{"compound": "Co2Pt6Ni", "space_group": "Fmmm", "system": "(010) surface, 11.2 Å film", "method": "PBEsol", "magnetization M [μB per atom]": 0.77}
{"compound": "VSnS4", "space_group": "Pmn2_1, no. 31", "system": "two-dimensional structure, 1 monolayer", "method": "BEEF-vdW", "magnetization M [μB per atom]": 0.16}
{"compound": "CrIr4", "system": "(110) film, about 8 Å thick ({210} on the underlying cubic axes)", "method": "SCAN+rVV10", "magnetization M [μB per atom]": 0.44}
{"compound": "CrIrAl2", "space_group": "Fm-3m, no. 225", "method": "PBEsol", "magnetization M [μB per atom]": 0.70}
{"compound": "Ba2LaRuO6", "space_group": "Fm-3m, no. 225", "method": "HISS", "remark": "not the ground state", "magnetization M [μB per atom]": 0.30}
{"compound": "Pd5Ni", "space_group": "R32, no. 155", "method": "r2SCAN+rVV10", "magnetization M [μB per atom]": 0.45}
{"compound": "MnCo2Pd3Ni9", "space_group": "Cm, no. 8", "method": "GAM", "magnetization M [μB per atom]": 0.93}
{"compound": "3R-La2Ni7", "lab value": "La2Ni7 (P63/mmc): saturation moment per atom = 0.08556 μB (in a saturating field, 4.2 K, magnetisation extrapolated from high field)", "method": "r2SCAN+rVV10", "magnetization M [μB per atom]": 0.15}
{"compound": "MnFe4Pd2Ni", "space_group": "P4/mmm, no. 123", "method": "TASK", "magnetization M [μB per atom]": 2.15}
{"compound": "Sc5RhIn4", "space_group": "P4/mmm", "method": "LDA", "remark": "doubtful", "magnetization M [μB per atom]": 0.00}
{"compound": "LiDySe2", "space_group": "R-3m, no. 166", "method": "PBEsol+D3(BJ)+U", "magnetization M [μB per atom]": 1.25}
{"compound": "Zr3VSe8", "space_group": "R-3m, no. 166", "method": "HSE06+D3(BJ)", "remark": "doubtful: the run may have ended in a false, metastable or unconverged electronic or spin state", "magnetization M [μB per atom]": 0.13}
{"compound": "Fe2S3N", "space_group": "Pm, no. 6", "method": "r2SCAN", "magnetization M [μB per atom]": 0.16}
{"compound": "KGeVCl6", "space_group": "P312, no. 149", "system": "(11-20) facet, 6.5 Å thick film", "method": "r2SCAN+rVV10", "magnetization M [μB per atom]": 0.22}
{"compound": "double perovskite MgNd2TiO6", "method": "HISS", "magnetization M [μB per atom]": 0.60}
{"compound": "TiNiCo6", "space_group": "Fm-3m, no. 225", "method": "r2SCAN", "remark": "doubtful", "magnetization M [μB per atom]": 1.18}